Q: What does PET-OMAD-S (machine-learned potential) give for MgSnAs2 (space group P3m1)?
A: The volume is 27.6 Å³ per atom.

Q: What does optB88-vdW give for TiSnSe4 (space group P2/m) (-2% biaxial strain in the (100) plane)?
A: The density of states within about 0.2 eV of the Fermi level is 0.282 states/eV per atom.

Q: What does PBE+D3 give for zincblende GaP (space group F-43m, #216)?
A: The volume is 20.8 Å³ per atom.
Measurements on it find a volume of 20.24 Å³/atom (diffraction).

Q: What does DFT-PBEsol give for PdPtGeSi (space group Pm, #6) (P = 10 GPa)?
A: The lattice constant a is 5.584 Å, the lattice constant b is 3.507 Å, the lattice constant c is 5.959 Å, the density is 11.45 g/cm³, the mean distance to the nearest neighbour is 2.435 Å and the shortest distance from Ge to its first shell of neighbours is 2.455 Å.

Task: estimate the PET-OMAD-S (machine-learned potential) result for InN (space group P63/mmc, #194).
Answer: formation energy 0.32 eV per atom
When InN (P63mc) is measured, the formation enthalpy is -4.2 kcal/mol, or -0.0911 eV/atom (298 K).

Q: What does DFT-PBEsol give for Nb2CO (space group R-3m) (+2% uniaxial strain along [1-100])?
A: The volume is 11.3 Å³ per atom.

Q: What does DFT (LDA) give for ScGe2SbTe5 (space group P3m1, #156) (remark: doubtful: it includes the strain energy of another functional's geometry)?
A: The formation energy is -0.40 eV per atom.

Task: estimate the DFT-PBEsol result for FeB (space group Pnma, #62) ((010) plane strained biaxially by -2%) (remark: doubtful).
Answer: energy relative to the unstrained cell 6.484 meV/atom

Task: estimate the PBE+U result for Tl2CoSiO4 (space group Pc, #7).
Answer: formation energy -1.90 eV per atom

Task: estimate the DFT-PBE result for GeCu2O4 (space group I-42m, #121).
Answer: lattice constant a 5.273 Å, lattice constant c 6.151 Å, density 5.120 g/cm³ and mean distance to the nearest neighbour 1.843 Å

Q: What does SevenNet-l3i5+D3(BJ) (machine-learned potential) give for Li2TaNbO6 (space group R-3, #148) (shear strain of +4.5% between the [11-20] and [1-100] directions)?
A: The energy relative to the unstrained cell is 6.220 meV/atom and the shear stress is 4.109 GPa.

Task: estimate the DFT (r2SCAN) result for cubic CsSnBr3 (space group Pm-3m).
Answer: theoretical smallest direct gap 0.690 eV